DFT results

With DFT (r2SCAN), we obtain for KNaAgPS₄ in I4̄, tetragonal a magnetization M of 0.00 μB per atom.
Calculations on TlFeS₂ in P4₂/mmc, tetragonal with r2SCAN+rVV10 yield a heat of formation of -0.53 eV/atom.
With DFT (r2SCAN), we obtain for B-vanadium pentoxide in C2/c, monoclinic a magnetization M of 0.00 μB per atom.
With DFT (r2SCAN), we obtain for ScTcRu in Imma a magnetization M of 0.00 μB per atom.
With r2SCAN+D4, we obtain for GaPH₃I₃ in R3, rhombohedral a magnetization M of 0.00 μB per atom.
Experimentally, Mg3As2 (Pn-3m) has a volume of 22.70 Å³/atom (diffraction). With DFT (r2SCAN), we obtain for magnesium arsenide in R3̄c, rhombohedral an average volume per atom of 22.5 Å^3/atom.
With hybrid DFT (HSE06), we obtain for geikielite (magnesium titanate) in R3̄, rhombohedral a high-frequency relative permittivity of 4.10, a lowest Γ-point optical vibrational wavenumber of 225 cm⁻¹ and a top of the phonon spectrum at Γ with the LO–TO correction applied of 830 cm⁻¹.
Calculations on LiCu₅P₂ in Immm, orthorhombic with DFT (r2SCAN) yield an intraband plasma energy at the r2SCAN level of 4.80 eV, an electrical resistivity of a square nanowire 8 nm wide at 300 K (r2SCAN) of 26.0 uOhm cm, an electron-phonon resistivity at 77 K in the Ziman approximation of 2.26 uOhm cm, a phonon-limited temperature coefficient of resistivity α (r2SCAN, 300 K) of 0.374 % per K, a r2SCAN Drude scattering time τ at 300 K of 14.1 fs and a resistivity ratio of the least conductive to the most conductive direction at the r2SCAN level of 1.93.
With DFT (r2SCAN), we obtain for LaBeSi in P-6m2 a heat of formation of -0.61 eV/atom.
With r2SCAN+rVV10, we obtain for BaPbSn in P3̄m1, trigonal a magnetization M of 0.00 μB per atom.
Calculations on Pb2GeCl6 in P21/c with r2SCAN+rVV10 yield a crystallographic density Dx of 5.01 g/cm3, a decomposition energy ΔEd (compound minus competing phases) of 29 meV/atom and an atomization energy per atom of 3.28 eV/atom.
Calculations on BaIn₂Cl₆ in R3̄, rhombohedral with DFT-PBEsol yield a magnetization M of 0.00 μB per atom.
With DFT-PBEsol, we obtain for Mg₂AuAl₃ in P6₃/mmc, hexagonal a heat of formation of -0.26 eV/atom.
Calculations on HgGa₂Te₂Cl₄ in P2/m, monoclinic with optB86b-vdW yield a heat of formation of -0.82 eV/atom.
With DFT (r2SCAN), we obtain for Ba₇NiAl₆Si₇ in P6̄m2, hexagonal an integrated solar absorptance A_sol of an optically flat surface of 60 %, a plasmonic quality factor −ε1/ε2 at 555 nm of 0.00, a reflectivity at 555 nm of 36 %, a light transmittance τv of a layer of thickness 10 nm under daylight illumination of 39 %, a variation of reflectance R with polarisation at 555 nm of 5 points and an Ep,mid/Ep,max of the three principal plasma energies of 1.
Calculations on Li7TlSe2 in I4/mmm with DFT-PBE yield a crystallographic density Dx of 3.70 g/cm3, a decomposition energy ΔEd (compound minus competing phases) of 31 meV/atom, an atomization energy per atom of 2.68 eV/atom and an electronic DOS g(EF) of 0.08 per eV per atom.
Calculations on Ba2CaCu2O6 in I4/mmm with DFT (r2SCAN) yield an average volume per atom of 13.8 Å^3/atom.
Calculations on MgHfF₆ in R3̄, rhombohedral with DFT (r2SCAN) yield a magnetization M of 0.00 μB per atom.
With DFT (r2SCAN), we obtain for HfOs3B in Pm-3m an average volume per atom of 13.9 Å^3/atom.
With DFT (r2SCAN), we obtain for LuPtSn in F4̄3m, cubic a lowest principal value of ρe-ph at 300 K from the r2SCAN functional of 32.46 uOhm cm, a resistivity ratio of the least conductive to the most conductive direction at the r2SCAN level of 1, a ρph(77 K) from Ziman's formula with r2SCAN of 6.40 uOhm cm, a phonon-limited temperature coefficient of resistivity α (r2SCAN, 300 K) of 0.35 % per K, an electron mean free time in the Drude model at 300 K of 7.6 fs and an intraband plasma energy at the r2SCAN level of 4.47 eV.
Calculations on SrPd₂Si₂ in I4/mmm, tetragonal (wavelength: 633, thickness: 10) with PBE, for the best-conducting or the mean polarisation yield a ħω_p of the lowest plasmon (most conductive polarisation or polarisation average) of 13.68 eV.
Calculations on NiTi₂Te₄ in C2/m, monoclinic with r2SCAN+rVV10 yield a magnetization M of 0.00 μB per atom.
With r2SCAN with independent particles and G0W0's gap, we obtain for SrCaAl4Se8 in P422 an ion-clamped dielectric constant within the independent-particle approximation (IPA) of 4.81, an Abbe number Vd of 23.9, a variation of the optical absorption onset with polarisation of 0.05 eV and an α at λ = 230 nm of 17.30 per μm.
Calculations on BeCN2 in Cmc21 with DFT (r2SCAN) yield a crystallographic density Dx of 2.70 g/cm3, a decomposition energy ΔEd (compound minus competing phases) of -82 meV/atom and an atomization energy per atom of 5.84 eV/atom.
Calculations on NaBaAs in P-62m with r2SCAN+rVV10 with independent particles and HSE06's gap, where absorption reaches 1 per μm yield a photon energy at which the absorption coefficient reaches 1 μm⁻¹ of 1.62 eV.
When PdSbSe (P213) is measured, the density is 8.09 g/cm³ (milotaite, calculated from X-ray cell). Calculations on PdSbSe in P213 with DFT (r2SCAN) yield a crystallographic density Dx of 7.82 g/cm3, a decomposition energy ΔEd (compound minus competing phases) of -71 meV/atom, an atomization energy per atom of 3.50 eV/atom and an electronic DOS g(EF) of 0.42 per eV per atom.
Calculations on CsSbO₂ in Pbcm, orthorhombic with DFT (r2SCAN) yield a magnetization M of 0.00 μB per atom.
In the lab, Zn2In2S5 (R3m) shows a band gap of 2.7 eV (IIIa, 300 K, direct, E perpendicular to c, absorption). With hybrid DFT (HSE06), we obtain for Zn₂In₂S₅ in R3m, rhombohedral a computed smallest direct gap of 0.86 eV.
Calculations on ZnWN2 in P63/mmc with hybrid DFT (HSE06) yield a computed smallest direct gap of 2.20 eV and a crystallographic density Dx of 11.66 g/cm3.
Calculations on HfSeS in P3m1, trigonal with hybrid DFT (HSE06) yield a computed smallest direct gap of 2.48 eV.
With DFT (r2SCAN), we obtain for Rb₃ZrF₇ in P4/mbm, tetragonal an average volume per atom of 18.9 Å^3/atom.
Calculations on SrSbS₂F in P2₁/m, monoclinic with r2SCAN+rVV10 yield a magnetization M of 0.00 μB per atom.